[HSE06] Lu2ScAlO6 (C2/m, #12), ε_[010] = -1.5%, uniaxial: theoretical energy gap = 5.52 eV
[HSE06] Sc4PtAu2Ga (R-3m, #166): theoretical energy gap = 0.00 eV
[HSE06] Ca2PtO4 (Cmmm, #65): theoretical energy gap = 3.13 eV
[LMBJ] double perovskite Sr2AlNbO6, +3% (001) biaxial strain: theoretical energy gap = 3.81 eV
[optB86b-vdW] nevskite (BiSe), under +4.5% shear between [11-20] and [0001]: theoretical energy gap = 0.00 eV
[HSE06+D3(BJ)] RuAu2O5 (I4mm, #107), at the lattice parameters of RuCu2O5: theoretical energy gap = 0.00 eV
[HSE06+D3(BJ)] Sn4GeSSe9 (Cm, #8): theoretical energy gap = 1.01 eV
[HSE06] RuGaCl6 (R-3, #148), -1.5% (0001) biaxial strain: theoretical energy gap = 1.61 eV
[LDA] Ni2AuAl (P4/mmm, #123): theoretical energy gap = 0.00 eV
[DD-RSH-CAM] C2F6Hg2O6S2 (P-1), at 6 GPa: theoretical energy gap = 6.25 eV
[HISS] Cr3Hf2Ta3C8 (P2/m, #10), +4.5% [001] uniaxial strain, lateral dimensions fixed: theoretical energy gap = 0.00 eV
[MVS] GeCl2Br2 (C2/c, #15), at a pressure of 3 GPa: theoretical energy gap = 4.31 eV
[HSEsol] Y3Ru2Zn4 (C2/m): theoretical energy gap = 0.00 eV
[HSE06] β-Ge3N4 (P63/m), +3% biaxial strain in the (11-20) plane: theoretical energy gap = 3.32 eV
[r2SCAN] VCo2Al (P4/mmm): theoretical energy gap = 0.00 eV
[TPSSh] scheelite-type BaWO4, ε_[001] = -3.6%, uniaxial: theoretical energy gap = 5.81 eV
[DD-r2SCANH] Sc2Ti2O7 (Fd-3m, #227), at a pressure of 4 GPa: theoretical energy gap = 4.22 eV
[HSE06] MnAl6Ge2 (P-62m, #189), at the lattice parameters of MnAl6Sn2: theoretical energy gap = 0.00 eV
[LDA] RuGe (C2/m, #12), ε_[001] = +2%, uniaxial: theoretical energy gap = 0.00 eV; vs measured: unstrained RuGe (B20 cubic, P213): band gap 0.15 eV (ceramic, electrical resistivity)
[HSE06] NaMg5 (P6/mmm, #191), at the lattice parameters of SrMg5: theoretical energy gap = 0.00 eV
[HSE06] Sr2TaNbN2O4 (P4cc, #103), at a pressure of 7.5 GPa: theoretical energy gap = 2.53 eV
[mTASK] C2H6Mg (P2_1/c, #14): theoretical energy gap = 5.58 eV
[vdW-DF-cx] BaLaFeSnO6 (Pc, #7) (remark: not the ground state): theoretical energy gap = 0.45 eV
[HSE06] BaCaAl2Bi4 (Imma, #74): theoretical energy gap = 0.00 eV
[r2SCANh] InGaMgO4 (R3m, #160): theoretical energy gap = 3.53 eV
[HSE06] WP2 (Cmc2_1, #36), under +4.5% shear between [001] and [100]: theoretical energy gap = 0.00 eV; vs measured: unstrained WP2 (Cmc21): band gap 0 eV (a metal, no gap)
[optB88-vdW] Cu3Ag3Sn2Sb2 (Pm, #6): theoretical energy gap = 0.00 eV
[DD-PBE0] 8H-SiC (P6_3mc, #186), -1.6% (11-20) biaxial strain: theoretical energy gap = 2.48 eV; vs measured: unstrained SiC (8-layer polytype, P63mc): band gap 2.8 eV (optical)
[r2SCAN] C15 NbCr2 (Fd-3m, #227), at a pressure of 1.5 GPa: theoretical energy gap = 0.00 eV
[HSE06] TaMn2Ga (P4/mmm, #123): theoretical energy gap = 0.00 eV
[HSE06] Fe2CoNi4 (Imm2, #44): theoretical energy gap = 0.00 eV
[HSE06] VSe (P63/mmc), +1.2% biaxial strain in the (10-10) plane (remark: not the ground state): theoretical energy gap = 1.32 eV